DFT results

Ge2PtZr2 (C2/m, no. 12) / DFT-PBEsol / V/N 17.8 Å³/atom
Ba2GeO2Te2(010) surface (P2_1/m, no. 11), film thickness 6.4 Å / DFT-r2SCAN / EA 2.78 eV
FeNb2O6(001) surface (C2/m, no. 12), film thickness 6.0 Å / PBEsol+DMFT / largest screened d-shell local moment in the paramagnetic phase 3.850 μB / largest instantaneous d-electron local moment 3.874 μB
Pb3Se2Sn2Te3(100) surface (C2/m, no. 12), film thickness 12.7 Å / DFT-r2SCAN / mean nearest-neighbor separation 2.944 Å / slab thickness d between the centres of the outermost atoms 12.20 Å / shortest interatomic contact 2.829 Å
Cr2GeMnSe6 (R3, no. 146), neutral xenon interstitial defect (Xe_i), 30-atom supercell, elemental reference states / optB88-vdW (remark: doubtful: it includes the strain energy of another functional's geometry) / formation energy E_f 4.38 eV
Cu2HPS4 (P1, no. 1) / DFT-r2SCAN / E_form -0.31 eV per atom
Cl4Sr(100) surface (P-1, no. 2), film thickness 15.3 Å / MACE-MPA-0 (machine-learned potential) / surface energy σ 0.08 J m⁻²
Cs2MnF2Cl4 (I4/mmm) / r2SCAN+rVV10 (remark: doubtful: it includes the strain energy of another functional's geometry) / E_form -2.22 eV per atom
CaRuCoAs2 (I-4m2), (100) surface, 4.0 Å film / DFT-HSE06 / computed bandgap energy 0.00 eV
Pt4Si4Zr3 (Immm, no. 71) / DFT-r2SCAN / V/N 16.2 Å³/atom
RhCo6Pt (P4/mmm) / DFT-r2SCAN / density of states within about 0.4 eV of the Fermi energy 0.765 states/eV per atom / spin polarisation in the vicinity of the Fermi level -66.61 % / maximum site-projected spin moment 2.111 μB
Zn2AlNO2 (Cmc21) / r2SCAN+D3(BJ)-ATM / V/N 11.2 Å³/atom
Al3AuNi4 (P4/mmm, no. 123), neutral gold vacancy (V_Au), supercell size: 32 atoms / DFT-HSE06 (remark: doubtful: the average over energy may be far from the value at the Fermi level itself, and can even change the other way) / density of states within about 0.4 eV of the Fermi energy 0.357 states/eV per atom
β-GaS (P63/mmc) / vdW-DF3-opt2 / computed largest gap near EF 1.544 eV / computed HOMO-LUMO gap 1.544 eV [measured: band gap 2.5 eV]
Al3CoCu3Ir2 (Fmm2, no. 42) / DFT-PBEsol / E_form -0.35 eV per atom
AlHf4N2Zn(11-20) surface (P-6m2, no. 187), film thickness 4.8 Å / DFT-HSE06 / density of states within about 0.2 eV of the Fermi energy 0.539 states/eV per atom
InV2 (I4/mmm, no. 139) / HISS / computed bandgap energy 0.00 eV
InSiTe3 (P-31m, no. 162), molybdenum incorporated on the indium sublattice (Mo_In), 1-in-6 replacement / r2SCAN+rVV10 / total magnetization of the cell 3.001 μB / maximum site-projected spin moment 2.380 μB
SSeW (Pmma, no. 51) / r2SCAN+D3(BJ) / computed largest gap near EF 1.051 eV / computed HOMO-LUMO gap 1.051 eV [measured: SSeW (P3m1): optical gap 1.9 eV (film, 1 layer, 0 K, photoluminescence)]
Br2NbS2 (C2/m, no. 12), freestanding sheet, 1-layer-thick film / rVV10 / cleaving energy 0.29 J m⁻²
Al10Co4IrNi3Pt2 (Cm, no. 8) / MACE-MPA-0 (machine-learned potential) (remark: doubtful) / energy relative to the composition-weighted average of PtCo2Ni2Al5 and PtCo2Ir2Al5 in their R3m forms 4.887 meV per atom
K2O6RuSc (Fm-3m, no. 225), calcium incorporated on the scandium sublattice (Ca_Sc), 1-in-4 replacement / DFT-r2SCAN / cell parameter a 8.027 Å / doped-site bond distance d_avg, averaged over the 6 nearest neighbours 2.211 Å / change in cell volume per atom 2.854 %
Au3GaSr2 (Pmm2, no. 25), neutral gold vacancy (V_Au) (next to 3 Au), supercell size: 24 atoms / DFT-r2SCAN / density of states within about 0.4 eV of the Fermi energy 0.495 states/eV per atom
Ga6P5Sb(010) surface (Cm, no. 8), film thickness 5.9 Å / mBEEF / ionisation energy 5.13 eV
SnGe14Si (R3m), neutral Ge vacancy (site 9 of 14), 48-atom cell / rev-vdW-DF2 (remark: doubtful) / total magnetization of the cell 0.001 μB
RbAlS2 (Ama2) / HSE12+SOC / computed direct gap Eg,dir 4.671 eV
CrB-type ScSi(100) surface, film thickness 7.9 Å / DFT-PBEsol / work function φ 4.00 eV
CrLaN4Zr2 (P2_1/m, no. 11), oxygen incorporated on the nitrogen sublattice (O_N) (next to 1 Cr), 1-in-16 replacement / DFT-PBEsol / ΔE_sub -1.82 eV
Hf2TiNi (P4/mmm) / PET-OMat-S (machine-learned potential) / E_form -0.21 eV per atom
AlRuZr(10-10) surface (P-62m, no. 189), film thickness 8.4 Å / r2SCAN+SOC (remark: doubtful) / density of states within about 0.2 eV of the Fermi energy 0.405 states/eV per atom
CrO6OsTl(11-20) surface (P312, no. 149), film thickness 10.2 Å / EV93 (remark: doubtful: the gap is so narrow that the bands may be crossed or inverted) / computed bandgap energy 0.12 eV
O6Pb2RuSr (P2_1/c, no. 14) / DFT-r2SCAN / average distance from Sr to its 6 nearest neighbors 2.508 Å